Calculated properties

Within TASK, hexagonal SnSSe (P6_3mc) is found to have a hole mass (harmonic mean over directions) of 0.822 m_e. Pt5InAl4 (P4/mmm) was studied in PET-OMAD-S (machine-learned potential) (remark: without LO-TO splitting), where its highest zone-center phonon equals 364 cm⁻¹. Within GW (G0W0 from HSE06), Ti3PtS8 (R-3m) (+4.5% biaxial strain in the (0001) plane) is found to have a theoretical band gap of 1.36 eV. Within WC, monoclinic NiVO4 (P2/c) is found to have a magnetic moment of 0.17 μB per atom. Within r²SCAN, K4Ta3NbO12 (Im-3m) (-2% biaxial strain in the (111) plane) is found to have an energy relative to the unstrained cell of 12.76 meV/atom and a mean in-plane stress, positive in tension of -7.875 GPa. orthorhombic Mo2W2PdPt7 (Pmm2) was studied in PBEsol, where its density of states within about 0.4 eV of the Fermi level equals 0.551 states/eV per atom. rhombohedral PtNi2Sn4 (R-3m) was studied in r²SCAN, where its volume equals 19.1 Å³ per atom. Within r2SCAN+SOC, B2 TiAu (external pressure of 7.5 GPa) is found to have a density of states within about 0.2 eV of the Fermi level of 0.782 states/eV per atom, a largest spin moment on one atom of 0.793 μB and a largest orbital moment on one atom, in size of 0.028 μB. Experiment gives TiAu (orthorhombic Pmma) at ambient pressure an ordered moment of 0.15 μB (for Ti, neutron diffraction). cubic Y4Ir7Pb6 (Im-3m) (+0.5% axial strain in the [001] direction) was studied in PET-MAD-S 1.6 (machine-learned potential), where its volume equals 20.6 Å³ per atom. cubic Mn2CoMg (F-43m) was studied in MVS (remark: not the ground state), where its density of states within about 0.2 eV of the Fermi level equals 0.953 states/eV per atom, its mean Fermi velocity equals 2.536 10⁵ m/s, its spin polarisation near the Fermi level equals -66.68 % and its largest spin moment on one atom equals 3.581 μB. Within PBEsol, ZrPt6Cu (P4/mmm) (at 16 GPa) is found to have a volume of 14.3 Å³ per atom. trigonal Sc3TeS2 (P-3m1) (external pressure of 3 GPa) was studied in r2SCAN+D3(BJ), where its theoretical band gap equals 0.00 eV. cubic Yb3InC (Pm-3m) was studied in BEEF-vdW, where its formation energy equals -0.04 eV per atom. orthorhombic La2Cd2Ge (Cmcm) (+0.75% axial strain in the [100] direction) was studied in MACE-MPA-0 (machine-learned potential), where its volume equals 28.6 Å³ per atom. monoclinic La2V2C3 (C2/m) was studied in r²SCAN, where its mean distance from the V site to its 4 nearest neighbours equals 2.000 Å. rhombohedral TiVN2 (R-3m) ((0001) biaxial strain, ε = -0.75%) was studied in PBEsol, where its volume equals 8.8 Å³ per atom. cubic NbWCo4 (F-43m) was studied in revTPSS, where its magnetic moment equals 0.87 μB per atom. CrCo2Sn (Fm-3m) was studied in MACE-MPA-0 (machine-learned potential), where its shear modulus (Hill average) equals 55.70 GPa, its Young's modulus (Hill average) equals 149.3 GPa, its elastic constant C11 equals 183.4 GPa, its elastic constant C12 equals 142.2 GPa, its elastic constant C44 equals 105.5 GPa and its Poisson's ratio (Hill average) equals 0.340. tetragonal uranium(IV) silicate (I4_1/amd) was studied in PBEsol+SOC (remark: doubtful), where its theoretical band gap equals 0.00 eV. cubic Mn6FeInO2 (Fm-3m) ((001) biaxial strain, ε = -3.6%) was studied in SCAN, where its density of states within about 0.2 eV of the Fermi level equals 0.492 states/eV per atom, its spin polarisation near the Fermi level equals -39.89 % and its largest spin moment on one atom equals 3.687 μB. Within Stillinger-Weber (force field), rhombohedral Cd5Zn2Se2Te5 (R3m) is found to have an elastic constant C44 of 20.31 GPa, a Poisson's ratio (Hill average) of 0.301, a longitudinal speed of sound in a polycrystal of 3.691 km/s, a transverse speed of sound in a polycrystal of 1.969 km/s and an elastic Debye temperature of 209.8 K. Within r²SCAN, rhombohedral barium hexafluororhodate(IV) (R-3m) is found to have a density of 5.104 g/cm³, a mean distance to the nearest neighbour of 2.027 Å, a lattice constant a of 7.455 Å, a lattice constant c of 7.183 Å and a mean distance from the Rh site to its 6 nearest neighbours of 1.920 Å. Within r²SCAN, monoclinic Sc2Sn2O7 (C2/m) is found to have a formation energy of -2.63 eV per atom. cubic SiN2 (Pa-3) (+2.4% biaxial strain in (001), no Poisson relaxation) was studied in HSE06+BSE, where its refractive index at 589 nm with excitons equals 2.343.